Formula & Symmetry & System & Theory & Volume [Å³/atom] & expt. \\
\hline
CdS & P6$_3$mc & at 1 gigapascals & RPBE & 26.6 & CdS (F-43m) at ambient pressure: volume = 24.81 Å³/atom (diffraction) \\
AlB$_3$N$_4$ & Imm2 & - & PBE+D3(BJ) & 9.9 & - \\
alpha-TiNBr & Pmmn & -1.5% biaxial strain in the (001) plane & PBE+D3(BJ) & 17.8 & unstrained TiNBr (Pmmn): volume = 18.26 Å³/atom (diffraction) \\
MoZrS$_8$ & P422 & - & DFT-PBE & 19.3 & - \\
ordered VSe$_{0.5}$Te$_{1.5}$ & P3m1 & - & rev-vdW-DF2 & 23.9 & - \\
Cs2PdBr4 & P4/mmm & - & PET-OMat-S (machine-learned potential) & 45.0 & - \\
ordered InTe$_{0.5}$S$_{0.5}$ & Fmmm & (001) in-plane biaxial strain of -0.5% & DFT-r2SCAN & 30.0 & - \\
V$_2$Ti$_3$N$_5$ & R$\bar{3}$m & at 20 gigapascals & GFN1-xTB (tight binding) & 7.7 & - \\
MoTiN$_2$O$_2$ & C2/m & (010) in-plane biaxial strain of -1% & DFT-PBE & 12.7 & - \\
SnTaS$_4$ & P$\bar{3}$m1 & - & PBE+D3(BJ) & 20.5 & - \\
westerveldite (FeAs) & - & at 20 gigapascals & DFT-PBE & 12.2 & FeAs (Pnma) at ambient pressure: volume = 13.81 Å³/atom (diffraction) \\
PbSi4CGe4 & R3m & at 2 GPa & rev-vdW-DF2 & 20.2 & - \\
GaAlO3 & I4/mcm & at 16 GPa & MACE-MPA-0+D3(BJ) (machine-learned potential) & 8.7 & - \\
MnTiCa$_2$O$_6$ & P4/mmm & - & DFT-PBEsol & 10.8 & - \\
Cd4Se3Te & P3m1 & +3% uniaxial strain along [0001] & DFT (LDA) & 29.3 & - \\
α-Ga & - & at 8 gigapascals & DFT (LDA) & 17.0 & Ga (Cmce) at ambient pressure: volume = 19.59 Å³/atom (diffraction) \\